At the rVV10 level, FePd2Zn (I4/mmm, tetragonal) (+−+− spin arrangement) shows a density of states within about 0.4 eV of the Fermi level of 1.012 states/eV per atom, a largest spin moment on one atom of 2.991 μB and an energy relative to the parallel start of 148.3 meV per Fe atom.

At the rSCAN level, NiCoSi4 (R-3m, rhombohedral) shows a density of states within about 0.4 eV of the Fermi level of 0.181 states/eV per atom.

According to r2SCAN+rVV10, CuCoBr2I2 (P1, triclinic) has a density of states within about 0.4 eV of the Fermi level of 0.839 states/eV per atom and a largest spin moment on one atom of 2.508 μB.

According to DFT (LDA), tetragonal HgO has a density of states within about 0.4 eV of the Fermi level of 0.376 states/eV per atom.

According to hybrid DFT (HSE06), TaNbCo4 (P-3m1, trigonal) (ordered, space group P-3m1, 38% unlike pairs) has a density of states within about 0.4 eV of the Fermi level of 0.498 states/eV per atom, a spin polarisation near the Fermi level of -1.36 % and a largest spin moment on one atom of 2.160 μB.

At the DFT (PBEsol) level, ScMnSn (Pnma, orthorhombic) shows a density of states within about 0.4 eV of the Fermi level of 0.885 states/eV per atom and a largest spin moment on one atom of 3.156 μB.

At the vdW-DF3-opt2 level, Cu3GeTe2 (P63/mmc) shows a density of states within about 0.4 eV of the Fermi level of 0.331 states/eV per atom.

At the r2SCAN+rVV10 level, Ag9Al5Ga (R3, rhombohedral) (remark: doubtful) shows a density of states within about 0.4 eV of the Fermi level of 0.251 states/eV per atom.

According to r2SCAN+SOC, Pd3Ni3Ag2AuSn6 (R3, rhombohedral) (-1% equibiaxial strain in (10-10)) has a density of states within about 0.4 eV of the Fermi level of 0.334 states/eV per atom.

According to N12, VGa2O4 (Imma) has a density of states within about 0.4 eV of the Fermi level of 0.168 states/eV per atom, a spin polarisation near the Fermi level of 37.09 % and a largest spin moment on one atom of 2.365 μB.

According to hybrid DFT (HSE06), Mn16SnGe (C2/m, monoclinic) (+3.6% strain along [010], no Poisson relaxation) (remark: doubtful: the average over energy may be far from the value at the Fermi level itself, and can even change the other way) has a density of states within about 0.4 eV of the Fermi level of 0.525 states/eV per atom.

At the DFT (r2SCAN) level, Ba3Bi2S7 (I4/mmm, tetragonal) shows a density of states within about 0.4 eV of the Fermi level of 0.383 states/eV per atom.

According to rVV10, LaSc2O4 (Cmcm, orthorhombic) has a density of states within about 0.4 eV of the Fermi level of 0.296 states/eV per atom.

At the MS2 level, MgGeSbAs (Ama2) (C2 order with 58% unlike pairs) shows a density of states within about 0.4 eV of the Fermi level of 0.247 states/eV per atom.

According to AM05, Y5ScNi2Zn4 (C2/m, monoclinic) has a density of states within about 0.4 eV of the Fermi level of 0.736 states/eV per atom.

According to optB88-vdW, Sr3Au2Sn3Pb (P1, triclinic) (ordered, space group P1, 50% unlike pairs) has a density of states within about 0.4 eV of the Fermi level of 0.394 states/eV per atom.

According to hybrid DFT (HSE06), IrPdNi4Ge4Si2 (I4mm) (+1.6% biaxial strain in the (100) plane) has a density of states within about 0.4 eV of the Fermi level of 0.339 states/eV per atom, an energy relative to the unstrained cell of 5.255 meV/atom and a mean in-plane stress, positive in tension of 3.770 GPa.

According to mBEEF, hematophanite (Pb4Fe3O8Cl) (pressurized to 6 GPa) has a density of states within about 0.4 eV of the Fermi level of 0.186 states/eV per atom, a spin polarisation near the Fermi level of -68.97 % and a largest spin moment on one atom of 4.102 μB. When Pb4Fe3O8Cl (P4/mmm) is measured, the ordered moment is 3.94 μB (for Fe, at 10 K, by neutron diffraction, on a powder).

According to SOGGA, URuGa5 (P4/mmm, tetragonal) has a density of states within about 0.4 eV of the Fermi level of 0.830 states/eV per atom and a largest spin moment on one atom of 1.701 μB.

According to rMS-RPBEl, HfNb3Si2C6 (P3m1, trigonal) (in the HfTi3Si2C6 lattice) has a density of states within about 0.4 eV of the Fermi level of 0.356 states/eV per atom.

According to MS1, Zr4S2Se5Te (P3m1, trigonal) has a density of states within about 0.4 eV of the Fermi level of 0.196 states/eV per atom.

At the DFT (r2SCAN) level, Mo2ZrVSe8 (Pmm2, orthorhombic) shows a density of states within about 0.4 eV of the Fermi level of 0.431 states/eV per atom, a spin polarisation near the Fermi level of -10.67 % and a largest spin moment on one atom of 0.976 μB.

According to WC, AgBi2F8 (C2/m, monoclinic) has a density of states within about 0.4 eV of the Fermi level of 0.450 states/eV per atom.

At the DFT (PBEsol) level, CoCu11 (C2/m, monoclinic) (+4.5% biaxial strain parallel to (010), zero out-of-plane strain) shows a density of states within about 0.4 eV of the Fermi level of 0.558 states/eV per atom, a spin polarisation near the Fermi level of -39.48 %, a largest spin moment on one atom of 1.423 μB, an energy relative to the unstrained cell of 48.69 meV/atom and a mean in-plane stress, positive in tension of 13.66 GPa.